DFT results

In2AlP2Sb (Imm2), +1% strain applied along the [001] axis; PBE0@PBE; computed smallest direct gap: 1.554 eV
Pb2LaNbO6 (C2/m); GW (G0W0@PBEsol); computed smallest direct gap: 2.506 eV
Pb2ZrTiO6 (P4mm); HSE06 hybrid DFT; computed smallest direct gap: 3.962 eV
W2Se3S (Cm), (001) plane strained biaxially by +2.4%, remaining dimensions unchanged; r²SCAN+rVV10; computed smallest direct gap: 1.443 eV
Rb2ThF6 (P-62m), on the lattice of K2ThF6; HSE06 hybrid DFT; computed smallest direct gap: 9.161 eV
SiO2 (P6_422), biaxially strained by -2.4% in the (0001) plane; HSE06+D3(BJ); computed smallest direct gap: 7.577 eV [measured: unstrained SiO2 (P42/mnm): optical gap = 8.75 eV (single crystal, 290 K, optical absorption threshold)]
GeSb2SeTe3, 2D form, -0.5% uniaxial strain along the shortest lattice vector; HSE06 hybrid DFT; computed smallest direct gap: 0.739 eV
K2HfWF12 (Cmmm); DFT-LDA; computed smallest direct gap: 2.324 eV